monoclinic MnPrRbS4 (P21/c) was studied in GGA-PBE, where its formation energy equals -1.51 eV per atom. Within TASK, tetragonal Br6Cs2HgPd (I4/mmm) is found to have a median energy of the optical transitions of 6.341 eV. Within GGA-PBEsol, tetragonal Co2Si2Zr (I4/mmm) is found to have an elastic constant C33 of 349.9 GPa, an elastic constant C44 of 124.2 GPa, a Poisson's ratio (Hill average) of 0.252, a longitudinal speed of sound in a polycrystal of 7.320 km/s, a transverse speed of sound in a polycrystal of 4.213 km/s and an elastic Debye temperature of 590.3 K. Within r²SCAN, monoclinic S3TeZn4 (Pm) is found to have a bulk modulus of 68 GPa. monoclinic BaLaO6SrTa (Cm) (+1.5% [001] uniaxial strain) was studied in HSE, where its longest distance from La to its first shell of neighbours equals 2.405 Å and its mean transverse strain equals -0.492 %. C5H4N2O3Te2 (P-1) was studied in r²SCAN+D3(BJ), where its volume equals 13.7 Å³ per atom. trigonal IrKSe2 (P-3m1) was studied in GGA-PBEsol, where its elastic constant C13 equals 33.96 GPa, its elastic constant C33 equals 84.59 GPa, its elastic constant C44 equals 27.57 GPa, its Poisson's ratio (Hill average) equals 0.269, its longitudinal speed of sound in a polycrystal equals 3.911 km/s and its transverse speed of sound in a polycrystal equals 2.200 km/s. Within LDA, MgV2O2F8 (C2/m) (-2% biaxial strain in the (001) plane) is found to have a calculated smallest direct gap of 3.395 eV. Li2Sn3PbTe6 (C2/m) was studied in GGA-PBEsol, where its density of states within about 0.4 eV of the Fermi level equals 0.364 states/eV per atom. GaAlSb2 (Pmm2) was studied in HSE, where its density equals 4.844 g/cm³, its mean distance to the nearest neighbour equals 2.664 Å, its lattice constant a equals 4.353 Å, its lattice constant b equals 4.353 Å and its lattice constant c equals 18.47 Å. stannite Cu2ZnSiTe4 (I-42m) (-3% biaxial strain in the (110) plane) was studied in HSE, where its calculated band gap equals 0.71 eV. When unstrained Cu2ZnSiTe4 (stannite, I-42m) is measured, the band gap is 1.47 eV (300 K, direct). Within r²SCAN, rhombohedral Ge3Pt2Se5 (R-3m) is found to have a formation energy of -0.07 eV per atom. tetragonal AgTi (P4/mmm) was studied in EAM (force field), where its volume equals 17.7 Å³ per atom. In experiments on AgTi (P4/mmm), the volume is 17.17 Å³/atom (diffraction). Sr4ZnCdPb4O2S12 (P-4) was studied in MACE-MPA-0 (machine-learned potential), where its lowest optical phonon at the zone centre (negative if imaginary) equals 29.94 cm⁻¹. L21 Co2FeGa was studied in vdW-DF2 (remark: doubtful: it includes the strain energy of another functional's geometry), where its formation energy equals -0.01 eV per atom. As measured, Co2FeGa (Fm-3m) has a formation enthalpy of -103 kJ/mol (give or take 0.027, at 298 K, by direct synthesis calorimetry). CuPt-ordered Ga2PAs (R3m) (at 1.5 GPa) was studied in r²SCAN (remark: doubtful), where its electron effective mass equals 0.15 electron masses. tetragonal Ba2HgIrN (P4/mmm) was studied in MACE-MPA-0 (machine-learned potential), where its lowest optical phonon at the zone centre (negative if imaginary) equals 14.70 cm⁻¹. Within EAM (force field), Pt7Pd2 (P-62m) is found to have a volume of 15.2 Å³ per atom. monoclinic C5H4O3 (P21/c) was studied in MACE-MPA-0+D3(BJ) (machine-learned potential) (remark: doubtful: it relaxed to a cell whose proportions differ from the given one's by over 8%), where its volume equals 11.2 Å³ per atom. As measured, it has a volume of 10.32 Å³/atom (293 K, diffraction). Within PET-MAD-S 1.6 (machine-learned potential), cubic As3Mo12P (Fm-3) is found to have a shear modulus (Hill average) of 99.77 GPa, a Young's modulus (Hill average) of 260.6 GPa, an elastic constant C11 of 413.9 GPa, an elastic constant C12 of 128.3 GPa, an elastic constant C44 of 78.24 GPa and a Poisson's ratio (Hill average) of 0.306. Within GGA-PBEsol, monoclinic Co2S3Se3V2 (Pm) is found to have a density of states within about 0.2 eV of the Fermi level of 0.570 states/eV per atom. Within GGA-PBEsol, Fe5BGe2 (I4/mcm) (+1% biaxial strain in the (100) plane) is found to have a density of states within about 0.4 eV of the Fermi level of 0.901 states/eV per atom, a spin polarisation near the Fermi level of -55.28 %, a largest spin moment on one atom of 2.022 μB, an energy relative to the unstrained cell of 1.816 meV/atom and a mean in-plane stress, positive in tension of 2.864 GPa. Within mBEEF, BaPt3Cu2 (P6/mmm) (+1.2% uniaxial strain along [0001]) is found to have a density of states within about 0.2 eV of the Fermi level of 0.463 states/eV per atom. tetragonal AgPt6Sc (P4/mmm) (+1.6% biaxial strain parallel to (001)) was studied in MACE-MPA-0 (machine-learned potential), where its energy relative to the unstrained cell equals 4.838 meV/atom and its mean in-plane stress, positive in tension equals 2.904 GPa.